Simulation summary

At the PET-OMat-S (machine-learned potential) level, Y₂C (R3̄m) shows a cell volume per atom of 22.9 Å³ per atom. As measured, Y2C (R-3m) has a volume of 22.71 Å³/atom (diffraction).
According to PBE+rVV10L, c-BN has a cell volume per atom of 5.9 Å³ per atom. When it is measured, the volume is 5.91 Å³/atom (diffraction).
According to WC, NaNCO (R3m) has a cell volume per atom of 14.4 Å³ per atom. Measurements on it find a volume of 13.93 Å³/atom (diffraction).
According to PBEsol, cristobalite-type BPO4 (I-4) (+1.5% biaxial strain in the (100) plane) has a cell volume per atom of 11.0 Å³ per atom. Experiment gives unstrained BPO4 (I-4) a volume of 10.38 Å³/atom (diffraction).
According to PBEsol, ordered CdS₀.₅Se₀.₅ (P4̄m2) (+1% uniaxial strain along [001]) has a cell volume per atom of 26.5 Å³ per atom.
According to PBEsol, ordered InSb₀.₇₅P₀.₂₅ (P4̄3m) has a cell volume per atom of 32.2 Å³ per atom.
At the PET-OMat-S (machine-learned potential) level, double perovskite BiNaCs₂Cl₆ shows a cell volume per atom of 33.8 Å³ per atom. Experimentally, BiNaCs2Cl6 (Fm-3m) has a volume of 31.87 Å³/atom (298 K, diffraction).
According to GFN1-xTB (tight binding), rock salt PbSe (-0.5% biaxial strain in the (111) plane) has a cell volume per atom of 25.9 Å³ per atom. Experiment gives unstrained PbSe (Fm-3m) a volume of 28.71 Å³/atom (diffraction).
According to LDA, TiGe (P6₃/mmc) has a cell volume per atom of 20.2 Å³ per atom.
At the MS2 level, rock salt SrTe (Fm3̄m) shows a cell volume per atom of 37.5 Å³ per atom.
According to PET-OMAD-S (machine-learned potential), ε-FeSi (at 6 GPa) has a cell volume per atom of 10.4 Å³ per atom.
At the PBEsol level, PbMg₃Se₄ (Pm3̄m) shows a cell volume per atom of 22.8 Å³ per atom.
At the PBE level, ordered Si₀.₅Ge₀.₅ (P3̄m1) shows a cell volume per atom of 22.0 Å³ per atom.
According to PET-OMat-S (machine-learned potential), GaLiO₂ (I4₁/amd) has a cell volume per atom of 9.0 Å³ per atom. In the lab, GaLiO2 (Pna21) shows a volume of 10.75 Å³/atom (diffraction).
According to WC, β-tin Si (I41/amd) has a cell volume per atom of 15.1 Å³ per atom. Experiment gives Si (Fd-3m) a volume of 20.02 Å³/atom (300 K, diffraction).
At the r2SCAN level, PdK₂Cl₄ (P4/mmm) shows a cell volume per atom of 29.1 Å³ per atom. Experimentally, it has a volume of 28.77 Å³/atom (diffraction).
According to r2SCAN, CuIr (P6̄m2) has a cell volume per atom of 13.2 Å³ per atom.
At the SevenNet-0 (machine-learned potential) level, Hf₂CO (P3̄m1) shows a cell volume per atom of 12.3 Å³ per atom.
At the PBEsol level, antifluorite Na₂Se shows a cell volume per atom of 26.0 Å³ per atom. As measured, it has a volume of 26.31 Å³/atom (diffraction).
At the PBE level, Nb₂VHfN₄ (P6̄m2) shows a cell volume per atom of 10.6 Å³ per atom.
According to PET-MAD-S 1.6 (machine-learned potential), Al₄P₃N (R3m) has a cell volume per atom of 17.8 Å³ per atom.
At the PET-MAD-S 1.6 (machine-learned potential) level, HfSiC₂ (P4̄m2) (-2% biaxial strain in the (001) plane) shows a cell volume per atom of 12.7 Å³ per atom.
At the PBEsol level, Al₂TiTa (P4/mmm) (2 + 2 superlattice) shows a cell volume per atom of 16.1 Å³ per atom.
According to PET-OMat-S (machine-learned potential), half-Heusler NiLuSb (F4̄3m) has a cell volume per atom of 20.4 Å³ per atom. In the lab, NiLuSb (F-43m) shows a volume of 20.04 Å³/atom (diffraction).
According to PBEsol, hcp Sc (at 1.5 GPa) has a cell volume per atom of 23.1 Å³ per atom. In experiments on Sc (P63/mmc) at ambient pressure, the volume is 24.97 Å³/atom (diffraction).
According to PBE, RhCu₃ (Pm3̄m) has a cell volume per atom of 12.7 Å³ per atom.
According to r2SCAN, FeVSb (F4̄3m) (at 8 GPa) has a cell volume per atom of 15.2 Å³ per atom.
According to SevenNet-0 (machine-learned potential), wurtzite GaN (P6₃mc) (-2% biaxial strain in the (0001) plane) has a cell volume per atom of 11.4 Å³ per atom. When unstrained GaN (P63mc) is measured, the volume is 11.52 Å³/atom (diffraction).
At the PET-OMAD-S (machine-learned potential) level, NiRuZrSi₂ (I4̄m2) shows a cell volume per atom of 14.3 Å³ per atom.
At the Tersoff (force field) level, ordered Ge₀.₂₅Si₀.₇₅ (P4̄m2) (-2.4% biaxial strain in the (001) plane) shows a cell volume per atom of 20.1 Å³ per atom.
At the CHGNet 0.3.0 (machine-learned potential) level, NiAs-type ZrTe (P6₃/mmc) shows a cell volume per atom of 24.2 Å³ per atom. Experiment gives it a volume of 22.49 Å³/atom (diffraction).
According to PBEsol, wurtzite ZnS (+0.8% biaxial strain in the (0001) plane) has a cell volume per atom of 19.4 Å³ per atom. In the lab, unstrained ZnS (P63mc) shows a volume of 19.81 Å³/atom (diffraction).